Simulation summary

Al4Mg4CaSrN8 in No. 1 by r²SCANh → calculated E_g (direct) 3.779 eV
AlAgSTe in No. 24 by r²SCAN (remark: doubtful: it includes the strain energy of another functional's geometry) → formation energy -0.64 eV atom⁻¹
ordered MoS0.5Se1.5 in No. 156 by TASK → calculated E_g (direct) 1.234 eV
CdCa in No. 62 by LDA → calculated bandgap 0.00 eV
MgCoSn2 in Cmcm by vdW-DF2 → atomic volume 21.6 Å^3/atom
D03 Fe3Ge, FM ordering by AM05 → magnetization M 1.29 Bohr magnetons per atom [measured: Fe3Ge (Fm-3m): saturation moment per atom 1.323 μB (saturation magnetisation)]
LaNa2SbSe4 in No. 10 by r²SCAN → atomic volume 27.1 Å^3/atom
SrSbO3 in No. 12, using the SrBiO3 cell parameters by r²SCAN → strong-absorption onset (α = 10 μm⁻¹) 2.161 eV, R(589 nm) 27.75 %, index of refraction at 589 nm 3.195, imaginary part of the refractive index at 589 nm 0.302, index of refraction at 193 nm 1.940, imaginary part of the refractive index at 193 nm 1.170
Pb3U in No. 123 by LDA → density of electronic states g(E) within roughly 0.4 eV on either side of the Fermi level 1.957 states/eV per atom, largest on-site spin moment 2.185 μB [measured: Pb3U (Pm-3m): ordered moment 1.7 μB (for U, roughly)]
Cu3Pt6WMo2 in No. 65, -2% biaxial strain parallel to (001) by HSE06 → density of electronic states g(E) within roughly 0.4 eV on either side of the Fermi level 0.414 states/eV per atom
InFe2Mn in No. 123 by LDA (remark: without LO-TO splitting) → top zone-centre optical mode 290 1/cm
Al7Cu2Ni3Co2 in No. 38 by GGA-PBEsol → calculated bandgap 0.00 eV
In4SbAs3Si4S4 in R3m by GGA-PBEsol → atomic volume 24.3 Å^3/atom
Ga4Sc2Hf in No. 71, using the HfTi2Ga4 cell parameters by HSE06 → calculated bandgap 0.00 eV
MgZnSSe in R3m, +2% biaxial strain in the (10-10) plane, other dimensions held by AM05 → calculated bandgap 1.89 eV
Pt3CrTe8 in No. 12 by HSE06 → calculated bandgap 0.00 eV
FeB in No. 62, spin spiral with a rotation angle of 90° by LDA (remark: doubtful) → relative energy ΔE (FM start = 0) 77.28 meV per Fe atom
Mo3Cr3Si2 in No. 148, at a pressure of 2.5 GPa by SevenNet-0 (machine-learned potential) → atomic volume 13.2 Å^3/atom
In4Co6BiAu in No. 156 by GGA-PBEsol → calculated bandgap 0.00 eV
InB5P3As3 in Cm by BEEF-vdW → density of electronic states g(E) within roughly 0.4 eV on either side of the Fermi level 0.121 states/eV per atom
MgSrO4 in No. 5, +0.5% biaxial strain parallel to (100) by r²SCAN → atomic volume 12.3 Å^3/atom
Al4NiCuRu2 in No. 99 by MACE-MPA-0 (machine-learned potential) → atomic volume 13.1 Å^3/atom
CoAg2Sr2O2Se2 in No. 139 by MACE-MPA-0 (machine-learned potential) (remark: without LO-TO splitting) → top zone-centre optical mode 358 1/cm
ScAgSiSe4 in No. 82 by PET-OMAD-S (machine-learned potential) → K_0 35 GPa